First-principles data

When Ge1 O8 Zr3 in I$\bar{4}$2m is calculated with DFT (PBE), the cell volume per atom is 11.2 Å³ per atom. Experiment gives it a volume of 10.91 Å³/atom (diffraction).